DFT results

MEAM (force field) predicts that V4Ni (C2/m) (+3% biaxial strain in the (001) plane) (remark: without LO-TO splitting) has a highest Γ-point phonon frequency of 282 1/cm.
DFT-LDA predicts that Ga3InSe4Te2 (Cm, monoclinic) has an average electron effective mass of 0.09 m_0.
r2SCAN meta-GGA predicts that MnMgC2O6 (R-3, rhombohedral) (-1% (10-10) biaxial strain) (remark: without LO-TO splitting) has a highest Γ-point phonon frequency of 1450 1/cm.
DD-PBE0 predicts that Ba2InO3F (P4/nmm) (-2% biaxial strain in the (001) plane) has a calculated minimum vertical band gap of 5.680 eV.
r2SCAN meta-GGA gives Li2InGaS4 (I-4) a m_h* (harmonic average over directions) of 0.709 m_0.
HSE06 hybrid DFT gives AgSnP (silver tin phosphide) (R3m, rhombohedral) a calculated density of 5.213 g cm⁻³, a mean nearest-neighbour distance of 2.459 angstrom, a unit-cell parameter a of 3.883 angstrom, a c lattice constant of 18.85 angstrom and an average distance from the Sn site to its 4 nearest neighbors of 2.574 angstrom.
HSE06 hybrid DFT predicts that HgCdZnSe2Te (Cm, monoclinic) has a V/N of 29.0 Å^3/atom.
DD-r2SCANH predicts that Zn2CaTeO6 (R3, rhombohedral) has a calculated minimum vertical band gap of 5.190 eV.
DFT-LDA gives Sr2Sc2O5 (strontium scandium oxide) (C2/m, monoclinic) (at a pressure of 10 GPa) a calculated minimum vertical band gap of 3.322 eV.
r2SCAN meta-GGA predicts that TiAgCuFr2S4 (C222, orthorhombic) has a m_h* (harmonic average over directions) of 1.002 m_0.
HSE06 hybrid DFT predicts that BaLi4As2 (barium lithium arsenide) (R-3m, rhombohedral) has a V/N of 20.5 Å^3/atom.
Measurements on NaAuTe (P63/mmc) find a volume of 25.54 Å³/atom (diffraction). r2SCAN meta-GGA predicts that NaAuTe (sodium gold telluride) (F-43m, cubic) has a V/N of 25.8 Å^3/atom.
DFT (PBEsol) gives CuK5SbAs (R3m, rhombohedral) (remark: doubtful) a m_h* (harmonic average over directions) of 1.139 m_0.
DFT (PBEsol) predicts that AuIrTe2 (R-3m) has an elastic stiffness constant C33 of 248.4 GPa, an elastic stiffness constant C44 of 9.09 GPa and a ν_VRH of 0.377.
r2SCAN meta-GGA predicts that Sc3Se2S2 (C2/m, monoclinic) has a unit-cell parameter a of 12.35 angstrom, a lattice constant b of 3.723 angstrom, a c lattice constant of 6.575 angstrom, a calculated density of 3.978 g cm⁻³, a mean nearest-neighbour distance of 2.631 angstrom and a cell angle beta (conventional cell) of 99.48 degrees.
Experimentally, unstrained SnO2 (rutile, P42/mnm) has a band gap of 3.7 eV. M08-SO predicts that tetragonal rutile tin dioxide (+3% (100) biaxial strain) has a calculated band gap E_g of 5.75 eV.
HSE06 hybrid DFT gives Be2Zn3Se5 (beryllium zinc selenide) (R3m, rhombohedral) a calculated band gap E_g of 3.05 eV.
DFT (PBEsol) gives BeZn2Te3 (beryllium zinc telluride) (P3m1, trigonal) (remark: without LO-TO splitting) a highest Γ-point phonon frequency of 468 1/cm.
SevenNet-0 (machine-learned potential) gives intermetallic BaCuZnAl (R3m, rhombohedral) (remark: without LO-TO splitting) a highest Γ-point phonon frequency of 256 1/cm.
In experiments on InTe (I4/mcm), the thermal conductivity is 0.5 W/(m K) (300 K, lattice part, approximate) and the thermal conductivity is 1.2 W/(m K) (single crystal, along c, 300 K, less the electrons' part, PPMS thermal transport option). PET-OMat-S+D3(BJ) (machine-learned potential) gives indium monotelluride (InTe) (R-3m, rhombohedral) (remark: doubtful) a mean κ_lat (T = 300 K) of 3.964 W/m·K, a κ_lat ⊥ c at 300 K of 5.190 W/m·K, a lattice thermal conductivity κ_L along c at 300 K of 1.512 W/m·K and a lattice thermal conductivity (κ_xx + κ_yy + κ_zz)/3 at 300 K with one isotope per element of 4.013 W/m·K.
HSE06 hybrid DFT gives Mg3BeP2N6 (P1) a calculated band gap E_g of 5.58 eV.
In experiments on LaSBr (CeSI type, orthorhombic, Pbca), the density is 4.72 g/cm³ (X-ray density). rVV10 predicts that lanthanum sulfide bromide (LaSBr) (P4/nmm, tetragonal) has a calculated density of 4.663 g cm⁻³, a mean nearest-neighbour distance of 3.020 angstrom, a unit-cell parameter a of 5.003 angstrom, a c lattice constant of 7.139 angstrom and an average distance from the La site to its 6 nearest neighbors of 3.020 angstrom.
HSE06 hybrid DFT predicts that Zr4PdZn (P4/mmm) has a lowest q = 0 optical phonon frequency ν_opt (minus sign if imaginary) of 84.25 1/cm.
PET-OMAD-S (machine-learned potential) predicts that Ga2In2PSb3 (P3m1, trigonal) has a lowest q = 0 optical phonon frequency ν_opt (minus sign if imaginary) of 26.75 1/cm.